Simulation summary

According to SG4, Ga7N2P5 (space group I-4m2) has an atomic volume of 17.2 A^3/atom.

According to r²SCAN, Ca2ScTaO6 (space group P4/mmm) has an atomic volume of 12.9 A^3/atom.

At the MS-PBEl level, CrCo3 (space group Pm-3m) shows an atomic volume of 10.2 A^3/atom.

At the vdW-DF3-opt2 level, W3Se2Te4 (space group P-6m2) shows an atomic volume of 24.6 A^3/atom.

At the PET-OMat-S (machine-learned potential) level, Y2C3N6 (space group C2/m) shows an atomic volume of 13.0 A^3/atom.

According to rev-vdW-DF2, AuAlO2 (space group I-42d) has an atomic volume of 13.0 A^3/atom.

According to MACE-MPA-0 (machine-learned potential), Fe3Ir2Ni5 (space group P3m1) has an atomic volume of 12.3 A^3/atom.

According to r²SCAN, MgCd4Zn2Te7 (space group Imm2) (-2% uniaxial strain along [100]) has an atomic volume of 32.8 A^3/atom.

According to r²SCAN, LuFeSi (space group P4/nmm) has an atomic volume of 16.5 A^3/atom.

According to MEAM (force field), CoNi5 (space group P2/m) (+1% biaxial strain parallel to (100)) has an atomic volume of 11.1 A^3/atom.

At the rev-vdW-DF2 level, TiTe3 (space group P21/m) (-1.5% uniaxial strain along [100]) shows an atomic volume of 26.6 A^3/atom.

According to r2SCAN+D3(BJ), W2V2S5Te3 (space group P3m1) has an atomic volume of 20.3 A^3/atom.

At the r²SCAN level, Y3Co4As4 (space group Immm) shows an atomic volume of 16.7 A^3/atom.

According to BEEF-vdW, VFeNi2 (space group P4/mmm) (-0.5% biaxial strain parallel to (001)) (remark: doubtful) has an atomic volume of 11.4 A^3/atom.

According to MS-B86bl, Ga6P2AsSb3 (space group P3m1) (+2% biaxial strain in the (0001) plane) has an atomic volume of 26.2 A^3/atom.

At the DFT-LDA level, RuPt2CoGe2 (space group P-6m2) shows an atomic volume of 13.4 A^3/atom.

According to GGA-PBEsol, ζ′-Au5Sn (-1.5% biaxial strain parallel to (11-20)) has an atomic volume of 17.7 A^3/atom. As measured, unstrained Au5Sn (R32) has a volume of 17.88 Å³/atom (diffraction).

According to GGA-PBEsol, Ta7Ir (space group Pm-3) has an atomic volume of 17.3 A^3/atom.

At the r²SCAN level, EuCuAs (space group I41md) shows an atomic volume of 20.9 A^3/atom.

According to GGA-PBEsol, GeHfO4 (space group Amm2) has an atomic volume of 23.5 A^3/atom. Measurements on GeHfO4 (I41/a) find a volume of 10.34 Å³/atom (diffraction).

According to GGA-PBEsol, CsCd4Bi3 (space group P4/mmm) has an atomic volume of 32.3 A^3/atom.

At the PBEsol+D3(BJ) level, Cl (space group Cmce) shows an atomic volume of 23.9 A^3/atom. Measurements on Cl (Cmce) find a volume of 28.35 Å³/atom (100 K, diffraction).

According to HSE, Rb2PdF3I (space group Amm2) has an atomic volume of 24.6 A^3/atom.

According to r2SCAN+D3(BJ)-ATM+SOC, ZrSn3SSe7 (space group P3m1) has an atomic volume of 25.9 A^3/atom.